DFT-PBEsol predicts that AgAuPd₆ (space group P4/mmm) (on the lattice of Pd6AuCu) has a bulk modulus B of 234 GPa.

DFT (r2SCAN) gives Rh₅Os₄ (space group I4/mmm) (on the lattice of Os4Pt5) a bulk modulus B of 237 GPa.

PET-MAD-S 1.6 (machine-learned potential) gives CdMgSn₄Pb₂Te₈ (space group Fmmm) a bulk modulus B of 40 GPa.

DFT (r2SCAN) gives TaPtNi2 (space group P4/mmm) a bulk modulus B of 254 GPa.

PET-OMat-S (machine-learned potential) gives PdPt₂Ni₂Ru (space group P4/mmm) a bulk modulus B of 212 GPa.

PET-OMat-S (machine-learned potential) gives Au2MgSiS3Se (space group Cm) a bulk modulus B of 31 GPa.

When SnS (Pnma) is measured, the bulk modulus is 38.68 GPa (polycrystal, 97% dense, ultrasonic speeds). r²SCAN+rVV10 predicts that SnS (space group P21/m) has a bulk modulus B of 33 GPa.

DFT (r2SCAN) predicts that AgS (space group C2/c) has a bulk modulus B of 49 GPa.

DFT (r2SCAN) predicts that Nb4ZrFe5 (space group P4/mmm) (at 6 GPa) has a bulk modulus B of 187 GPa.

PET-OMat-S (machine-learned potential) gives Ru₅Ir₄ (space group I4/mmm) a bulk modulus B of 312 GPa.

SevenNet-0 (machine-learned potential) gives InPd₆La₂ (space group P3̄m1) a bulk modulus B of 92 GPa.

rVV10 predicts that SiAs (space group R3m) has a bulk modulus B of 38 GPa.